Calculated properties

γ-CsPbI₃ (Pnma), geometry optimized at the r²SCAN+rVV10 level / HSE06 hybrid DFT / calculated bandgap 2.35 eV
orthorhombic GdAlO₃ / r2SCANh / average volume per atom 10.3 Å^3/atom; vs experiment: volume 10.38 Å³/atom (295 K, diffraction)
rock-salt KF / revPBE / clamped-ion dielectric permittivity ε(∞) 1.89; vs experiment: electronic permittivity 1.85
Ca₂CuO₃ (Immm) / HSE06+D3, Reuss's bound, as under hydrostatic pressure / bulk modulus B 127 GPa
hexagonal La₂O₃ / RPBE / G (polycrystalline average) 29.9 GPa / polycrystalline elastic modulus E 82.0 GPa / Poisson coefficient ν in the isotropic approximation 0.370 / C11 182 GPa / C12 108 GPa / C13 70.6 GPa
CrB-type NbB / revTPSS / cell length a 3.285 Å / lattice constant b 8.707 Å / cell parameter along the c axis 3.158 Å; vs experiment: a = 3.297, b = 8.722, c = 3.165 Å (on the paper's own axes)
rock-salt AgBr (Fm3̄m) / PBE+D3 / TO phonon wavenumber at the Brillouin zone centre 87.3 cm-1; vs experiment: zone-centre TO phonon 80 cm⁻¹ (infrared reflectivity oscillator fit)
CsDyCdSe₃ (Cmcm) / PBE0 / cell length a 4.279 Å / lattice constant b 16.200 Å / cell parameter along the c axis 11.150 Å; vs experiment: a = 4.242, b = 15.827, c = 11.083 Å (153 K, diffraction, on the paper's own axes)
spinel CdIn2O4 (Fd-3m) / DFT-LDA / ΔHf -1.71 eV/atom
Pd₂ZrGa (Fm3̄m) / r2SCAN+D3 / average volume per atom 16.2 Å^3/atom
hexagonal P₄O₁₀ / HSE06 hybrid DFT (remark: it relaxed far from the starting structure) / calculated Eg (direct) 7.81 eV
K₃B₆O₁₀Br (R3m), based on the r2SCAN crystal structure / G0W0 from r2SCAN / calculated bandgap 8.58 eV
Tl₂Te (C2/c) / OFR2 / calculated Eg (direct) 0.70 eV
Cs₂KMnF₆ (Fm3̄m) / r2SCANh / magnetic moment 0.40 μB per atom
Ba2YbTaO6 (Fm-3m) / r2SCAN meta-GGA / E_coh 6.49 eV/atom
zinc-blende CdS / revPBE / ΔHf -0.64 eV/atom; vs experiment: formation enthalpy -148 kJ/mol, or -0.765 eV per atom (give or take 0.022, at 298 K, by oxide melt solution calorimetry)